Computed values

Within DFT-PBEsol, a (11-20) film of tantalum carbide (≈11 Å thick, C → Ge substitution at the outermost C sites) is found to have a work function φ of 4.83 eV. ZrTiGe2Si2 (110) (F222) (t_film = 8.8 Å) was studied in DFT-PBEsol, where its work function φ equals 4.12 eV. Within DFT-PBE, the (100) surface of LaAuAl3 (I4mm) (4.4 Å film) is found to have a work function φ of 4.12 eV. Within DFT-PBE, NbGaC2 (11-20) (P-3m1) (t_film = 8.8 Å) is found to have a work function φ of 4.28 eV. dhcp cobalt (0001) (t_film = 9.9 Å) was studied in DFT (LDA), where its work function φ equals 5.36 eV. When Co (hcp, P63/mmc) is measured, the work function is 5.1 eV ((0001) face, 300 K, photoemission). Within DFT-PBE, NbTaSi2 (010) (Amm2) (t_film = 6.5 Å) is found to have a work function φ of 4.00 eV. Within DFT-r2SCAN, Mg2Cu2SnSb (100) (Pmn2_1) (t_film = 6.5 Å) is found to have a work function φ of 4.20 eV. Pb4SiGe (101) (P4/mmm) (t_film = 8.3 Å) was studied in PW91, where its work function φ equals 3.76 eV. The (110) surface of IrCo2Ni (Pmmm) (8.4 Å film) was studied in PW91 (remark: not the ground state), where its work function φ equals 4.88 eV. The (100) surface of TiVGeSi3 (C2) (8.2 Å film) was studied in DFT-PBEsol, where its work function φ equals 4.34 eV. Within AM05, CoCu (100) (C2/m) (t_film = 12.1 Å) is found to have a work function φ of 4.77 eV. Within DFT-PBE, fcc indium (110) (t_film = 10.1 Å) is found to have a work function φ of 3.80 eV. Experiment gives In (phase not stated) a work function of 4.12 eV (polycrystal or average over low-index faces).